Computed values

## GaS, ultrathin sheet
PBE+D3(BJ) results
electron affinity χ: 3.77 eV

## Ca₃LaTaAl₃O₁₂ (space group #38)
MACE-MPA-0 (machine-learned potential) results
remark: without LO-TO splitting
ω_max(Γ): 827 cm⁻¹

## Hf₃Al₃C₅ (space group #194), +1% biaxial strain parallel to (0001)
DFT (r2SCAN) results
mean atomic volume: 12.1 Å3/atom

## Y₂GaAlN₄ (space group #10)
MACE-MPA-0+D3(BJ) (machine-learned potential) results
mean atomic volume: 11.5 Å3/atom

## ordered Zr₀.₅Hf₀.₅O₂ (space group #166), fixed ZrTiO₄ cell
DFT (PBEsol) results
mean distance to the closest neighbouring atom: 2.114 angstrom
mean bond length between the Hf site and its 8 nearest neighbours: 2.131 angstrom

## Li2CoTiO4 (space group P-1)
MACE-MPA-0 (machine-learned potential) results
incompressibility: 126 GPa

## ordered Sn₀.₁₂₅Ge₀.₁₂₅Si₀.₇₅ (space group #111), pressurized to 6 GPa
DFT (PBEsol) results
unit-cell parameter a: 5.477 angstrom
c-axis lattice parameter: 5.481 angstrom
ρ: 3.635 g/cc
mean distance to the closest neighbouring atom: 2.350 angstrom
shortest Si–neighbor distance in the first coordination shell: 2.326 angstrom
d_max from Si to its first coordination shell: 2.481 angstrom

## CdSnAl₄O₈ (space group #216)
SevenNet-l3i5 (machine-learned potential) results
remark: without LO-TO splitting
ω_max(Γ): 714 cm⁻¹

## HfZr3O8 (space group P-4m2), +1.5% biaxial strain in the (001) plane, other dimensions held
DFT (PBEsol) results
mean distance to the closest neighbouring atom: 2.084 angstrom
shortest O–neighbor distance in the first coordination shell: 2.080 angstrom
d_max from O to its first coordination shell: 2.086 angstrom

## CdTeMoO₆, ultrathin sheet
DFT (LDA) results
electron affinity χ: 4.94 eV

## Mn₆FeNi (space group #200)
DFT (PBE) results
remark: doubtful
incompressibility: 274 GPa

## SiGe (space group P21/m), -1% biaxial strain in the (001) plane
DFT (PBE) results
calculated lowest direct band-gap energy E_dir: 0.480 eV

## ordered GaP₀.₅As₀.₅ (space group #156), ordered P3m1 structure with 17% unlike-atom pairs
DFT (LDA) results
remark: doubtful: it includes the strain energy of another functional's geometry
energy difference ΔE with respect to the P3m1 arrangement having 33% dissimilar-atom pairs: -0.008 meV atom⁻¹

## Pt3NiSi4 (space group Pm)
PET-OMat-S (machine-learned potential) results
formation energy: -0.61 eV per atom

## Zn₃In₂Si₃N₈ (space group #6), uniaxial [100] strain of -1.5%
DFT (LDA) results
electron effective mass m*: 0.26 m₀

## D022 TaGa₃
revTPSS results
density of electronic states g(E) within roughly 0.2 eV on either side of the Fermi level: 0.227 states/eV per atom
⟨v_F⟩: 4.425 10⁵ m/s

## InGaY₂N₄ (space group #111)
PET-OMAD-S+D3(BJ) (machine-learned potential) results
lowest q = 0 optical phonon frequency ν_opt (minus sign if imaginary): 121.4 cm⁻¹

## ZrO₂ (space group #137), uniaxial [001] strain of +1%
PET-MAD-S 1.6 (machine-learned potential) results
mean atomic volume: 11.4 Å3/atom
measured: unstrained ZrO2 (P42/nmc): volume = 11.13 Å³/atom (diffraction)

## ordered Ge₀.₈₇₅Si₀.₁₂₅ (space group #156)
DFT (PBEsol) results
mean atomic volume: 22.5 Å3/atom

## NbP (space group #187)
DFT (PBEsol) results
incompressibility: 200 GPa
measured: NbP (I41md): bulk modulus = 207 GPa (synchrotron XRD in a diamond anvil cell)

## ordered Ta₅Ge₁.₅Si₁.₅ (space group #42), uniaxial [100] strain of +1%
DFT (r2SCAN) results
density of electronic states g(E) within roughly 0.4 eV on either side of the Fermi level: 0.350 states/eV per atom
strain-induced change in total energy: 1.451 meV atom⁻¹
uniaxial tensile stress (negative in compression): 2.962 GPa

## tetragonal PbTiO3 (space group P4mm), +3% uniaxial strain along [001]
GLLB-SC results
remark: doubtful
electron effective mass m*: 1.10 m₀

## MgBr₂ (space group #164), fixed MgCl₂ cell
WC results
calculated lowest direct band-gap energy E_dir: 4.610 eV

## cubic WO₃
DFT (PBEsol) results
unit-cell parameter a: 3.808 angstrom
ρ: 6.971 g/cc
mean distance to the closest neighbouring atom: 1.904 angstrom
shortest O–neighbor distance in the first coordination shell: 1.904 angstrom
d_max from O to its first coordination shell: 1.904 angstrom
measured: a = 3.772 Å (powder); WO3 (P21/c): density = 7.16 g/cm³ (crystalline, approximate)